DFT results

CdCl2 (cadmium chloride) [R-3m, No. 166] by r2SCANh (remark: without LO-TO splitting) => highest-frequency Γ mode without LO–TO splitting 224 cm-1
CrB-type ZrPt by r2SCAN+D4 => E_form -1.19 eV/atom [experiment: formation enthalpy -190 kJ/mol, or -0.99 eV/atom]
KAsSe2 [Cc, No. 9], lattice parameters and atomic positions from r2SCAN+rVV10 by DFT-HSE06 => calculated lowest direct bandgap 2.39 eV
Au [Fm-3m] by MS2 => C33 196 GPa, C44 37.9 GPa, C66 37.9 GPa [experiment: C44 40 GPa (single crystal)]
BaTi4O9 [Pmmn] by r2SCAN+D3 => E_form -3.39 eV/atom
beta-LiAl [Fd-3m, No. 227] by rVV10 => cell volume per atom 16.0 Å³ per atom
rubidium-intercalated graphite (RbC8) by HSE06+D3 => cell volume per atom 12.9 Å³ per atom
Gd-211 (BaGd2CuO5) by revPBE => cell volume per atom 14.8 Å³ per atom [experiment: volume 14.16 Å³/atom (diffraction)]
gamma-CuI by DFT-PBE => E_form -0.14 eV/atom [experiment: formation enthalpy -67.9 kJ/mol (298.15 K)]
CsBi3Se5 (cesium bismuth selenide) [Pnma, No. 62] by HSE06, corrected for spin-orbit coupling => E_form -0.52 eV/atom
Si2ON2 [Cmc2_1, No. 36] by BEEF-vdW => unit cell dimension a 8.939 angstrom, unit-cell parameter b 5.517 angstrom, lattice parameter c 4.883 angstrom [experiment: a = 8.891, b = 5.478, c = 4.83 Å (diffraction, on the paper's own axes)]
NaCl-type ThS by DFT-PBEsol => E_form -1.96 eV/atom [experiment: formation enthalpy -395.4 kJ/mol, or -2.049 eV/atom (298.15 K)]
K2NiF4-type Sr2RuO4 by r2SCAN+D4 => C33 258 GPa, C44 65.1 GPa, C66 59.0 GPa [experiment: C33 257.2 GPa (tetragonal layered perovskite, single crystal, 4 K, resonant ultrasound spectroscopy), C44 65.7 GPa (300 K, resonant ultrasound spectroscopy), C66 65.5 GPa (tetragonal layered perovskite, single crystal, 4 K, resonant ultrasound spectroscopy)]
B20 CoSi [P2_13, No. 198] by rVV10 => E_form -0.49 eV/atom [experiment: formation enthalpy -100 kJ/mol, or -0.52 eV/atom (298 K)]
vacancy-ordered double perovskite Cs2SnBr6 [Fm-3m, No. 225] by r2SCAN+rVV10, corrected for spin-orbit coupling => E_form -1.46 eV/atom
KF (potassium fluoride) [Fm-3m, No. 225] by RPBE => longitudinal sound velocity 4.33 km s⁻¹, speed of sound (shear) 2.52 km s⁻¹, characteristic Debye temperature Θ 298 K [experiment: longitudinal speed of sound 4.651 km/s (rock salt, 298 K, Hill average of single-crystal constants, ultrasonic pulse), transverse speed of sound 2.55 km/s (rock salt, polycrystal), Debye temperature 328 K (NaCl structure, 298 K, from elastic constants)]
La3CuGeSe7 [P6_3, No. 173] by PBE+D3 => E_form -1.44 eV/atom
intermetallic PrPt [Pnma, No. 62] by DFT-PBEsol => E_form -1.04 eV/atom [experiment: PrPt (Cmcm): formation enthalpy -206.9 kJ/mol (298 K, high temperature calorimetry)]
lawrencite (FeCl2) [R-3m, No. 166] by LAK (remark: in its own antiferromagnetic order) => total magnetic moment per atom 0.00 μ_B/atom [experiment: saturation moment per atom 1.467 μB (single crystal, in a saturating field, 4.2 K, saturation magnetisation above the metamagnetic transition)]
CrCl3 [C2/m], on the r2SCAN+U+rVV10 structure by mBJ => calculated Eg 3.38 eV [experiment: optical gap 3.1 eV (monoclinic layered, optical transmission)]
CsInTe2 (cesium indium telluride) [C2/c, No. 15], lattice parameters and atomic positions from r2SCAN+rVV10 by GLLB-SC => calculated lowest direct bandgap 2.79 eV
TbFeO3 (terbium iron oxide) [Pnma, No. 62] by revPBE+D3 => E_form -2.41 eV/atom [experiment: formation enthalpy -1372 kJ/mol (298.15 K, solid-state electrochemical cells and DSC)]
L21 Ni2NbAl by optB88-vdW => unit cell dimension a 5.990 angstrom [experiment: a = 5.974 Å (Cu2MnAl type)]
alpha-Sc by HSE06+D3 => isotropic shear modulus 45.7 GPa, isotropic modulus of elasticity E 111 GPa, isotropic Poisson's ratio 0.213, C11 126 GPa, C12 49.7 GPa, C13 17.8 GPa [experiment: shear modulus 29 GPa (polycrystal, 296 K), Young's modulus 77.6 GPa (single crystal, Hill average of measured single-crystal constants), Poisson's ratio 0.279 (polycrystal, 295 K), C11 99.3 GPa (single crystal), C12 39.7 GPa (single crystal), C13 29.4 GPa (α, close-packed hexagonal, single crystal, 300 K)]